PET-OMat-S (machine-learned potential) gives Rh2Ni3Al10 [P4/mmm] (+4.5% (001) biaxial strain) a strain energy per atom of 37.88 meV/atom and a half-trace of the in-plane stress tensor (compression negative) of 8.186 GPa.
DFT-PBEsol predicts that 2H-gallium phosphide (-0.75% (0001) biaxial strain) has a static dielectric constant κ of 12.2. In experiments on unstrained GaP (zincblende, F-43m), the static permittivity is 11.1 (300 K).
PBE+D3(BJ) gives PbSnAs2 [R3m] a cell volume per atom of 33.7 Å^3/atom.
GW (G0W0 from PBE) predicts that M'-yttrium tantalate has a theoretical bandgap of 5.74 eV. In experiments on it, the band gap is 5.1 eV (powder, absorption edge and luminescence excitation).
DFT (LDA) gives Ba2ScTaO6 [P4/mmm] a lowest zone-center optical phonon frequency (negative if imaginary) of 25.91 cm⁻¹.
DFT-PBEsol gives Sc4InGaN6 [C2/m] a mass density of 5.555 g/cm^3, a ⟨d_NN⟩ of 2.187 Å, a length of lattice vector a of 5.491 Å, a unit-cell edge length b of 9.427 Å, a cell length c of 5.487 Å and a lattice angle β of the conventional cell of 109.3 °.
WC predicts that Zn3S2Se [Cc] (uniaxially strained by -2.4% along [100]) has a theoretical bandgap of 2.18 eV.
PW91 gives lithium gallate [P4/mmm] (uniaxially strained by -1.6% along [001]) a m_e* of 0.22 m_0.
DFT-PBEsol predicts that MnFePtPd5 [Pmmm] (remark: doubtful: it includes the strain energy of another functional's geometry) has a formation energy per atom of -0.15 eV atom⁻¹.
DFT-r2SCAN gives In4GaAs2Bi3 [I-4m2] a cell volume per atom of 32.9 Å^3/atom.
DFT-r2SCAN predicts that In2CO3 [P6_3/mcm] has a near-Fermi-level density of states (DOS, window half-width ≈ 0.4 eV) of 0.075 states/eV per atom.
DFT-PBEsol predicts that Hf2HF [P-4m2] (P = 6 GPa) has a near-Fermi-level density of states (DOS, window half-width ≈ 0.2 eV) of 0.476 states/eV per atom and an avg. Fermi velocity v_F of 3.574 10⁵ m/s.